Formula	Symmetry	System	Method	Remark	Result	experiment
D022 VPd3	I4/mmm	on the lattice of TaPd3	GGA-PBEsol	-	total magnetic moment per atom 0.16 μB per atom	-
Bi2O2Se	I4/mmm	-	GGA-PBE	-	atomic volume 19.2 Å^3/atom	volume = 18.49 Å³/atom (diffraction)
GaAlCO	P3m1	+2.4% uniaxial strain along [0001]	MACE-MPA-0 (machine-learned potential)	doubtful: it relaxed to a cell whose proportions differ from the given one's by over 8%	atomic volume 12.5 Å^3/atom	-
AlGa2InSe6	Cm	-	GGA-PBEsol	-	mean radius of the first coordination shell around the selenium site 2.577 angstrom	-
Zr2S3Te	P3m1	using the Sn2S3Te cell parameters	optB88-vdW	doubtful	D(E) averaged from about 0.2 eV below to about 0.2 eV above EF 0.128 states/eV per atom	-
KAs	P2_12_12_1	under an applied pressure of 3 GPa	RPBE	-	atomic volume 30.4 Å^3/atom	KAs (P212121) at ambient pressure: volume = 31.13 Å³/atom (293 K, diffraction)
SnCdMgGeO6	R3	using the MgZnSnGeO6 cell parameters	TPSS	-	calculated bandgap 2.47 eV	-
AuPt	P-6m2	ε_[0001] = +0.5%, uniaxial	PET-OMat-S (machine-learned potential)	-	energy difference ΔE with respect to the unstrained lattice 0.192 meV per atom; tension-positive uniaxial stress 0.732 GPa	-
WN2	P6_3/mmc	-	PET-OMAD-S (machine-learned potential)	-	atomic volume 9.4 Å^3/atom	WN2 (R-3m): volume = 13.18 Å³/atom (diffraction)
ScInN2	P3m1	using the InAlN2 cell parameters	GW (G₀W₀@PBE)	-	calculated bandgap 2.72 eV	-
SnSi3	R3m	-	GW (G₀W₀@PBEsol)	-	calculated bandgap 0.62 eV	-
Zn3MgS3Se	R3m	ε_[1-100] = +1.5%, uniaxial	GGA-PBEsol	-	calculated direct band gap 1.516 eV	-
ZnMgTe2	P-4m2	-	r²SCAN	-	calculated bandgap 2.10 eV	-
SnPbSr2O6	P4/mmm	-	GGA-PBEsol	-	crystallographic density Dx 6.949 g/cm^3; average nearest-neighbor distance ⟨dNN⟩ 2.222 angstrom; lattice parameter a 5.865 angstrom; length of lattice vector c 4.148 angstrom; average Sr-site bond length (12 nearest neighbors) 2.933 angstrom	-
Ca2Cs3Cl7	I4/mmm	using the Rb3Ca2Cl7 cell parameters	GGA-PBEsol	doubtful: the result may have an error that comes from the set-up or the analysis	CBM effective mass 0.53 m_0	-
Li2AgAl	F-43m	-	rev-vdW-DF2	-	D(E) averaged from about 0.2 eV below to about 0.2 eV above EF 0.321 states/eV per atom; average Fermi velocity 10.08 10⁵ m/s; Hill shear modulus 27.67 GPa; isotropic Young's modulus in the Voigt–Reuss–Hill (VRH) scheme 70.09 GPa; stiffness matrix element C11 65.79 GPa; stiffness matrix element C12 42.22 GPa	-
WC-type NbN	P-6m2	at 3 GPa	GGA-PBEsol	-	lattice parameter a 2.920 angstrom; length of lattice vector c 2.844 angstrom; crystallographic density Dx 8.453 g/cm^3; average nearest-neighbor distance ⟨dNN⟩ 2.206 angstrom; smallest first-neighbour distance of nitrogen 2.206 angstrom; distance from N to its farthest first-shell neighbor 2.206 angstrom	NbN (WC type, P-6m2) at ambient pressure: a = 2.95 Å (Nb-rich limit of homogeneity range); NbN (hexagonal) at ambient pressure: density = 8.43 g/cm³
CaTiB4C4	P4/m	-2% biaxial strain in the (001) plane	vdW-DF	-	D(E) averaged from about 0.2 eV below to about 0.2 eV above EF 0.139 states/eV per atom	-
CuKI3	P6_3/mmc	-	PW91	-	calculated bandgap 0.00 eV	-
MoSSe	P-6m2	ε_[11-20] = -1%, uniaxial	optB88-vdW	-	calculated direct band gap 1.045 eV	-
GaAl2LuO6	R3	-	GGA-PBEsol	-	crystallographic density Dx 6.602 g/cm^3; average nearest-neighbor distance ⟨dNN⟩ 1.927 angstrom; lattice parameter a 5.071 angstrom; length of lattice vector c 13.37 angstrom	-
TiZrPb2O6	Pmm2	-	LDA	doubtful: it includes the strain energy of another functional's geometry	ΔEf -2.80 eV per atom	-
C15 Pd2Sr	-	-	GGA-PBEsol	-	atomic volume 19.6 Å^3/atom	volume = 19.97 Å³/atom (diffraction)
CuCo6	R-3m	biaxially strained by +2% in the (0001) plane	GGA-PBEsol	-	lattice parameter a 2.504 angstrom; length of lattice vector c 41.90 angstrom; crystallographic density Dx 9.130 g/cm^3; average nearest-neighbor distance ⟨dNN⟩ 2.433 angstrom; smallest first-neighbour distance of cobalt 2.414 angstrom; distance from Co to its farthest first-shell neighbor 2.526 angstrom	-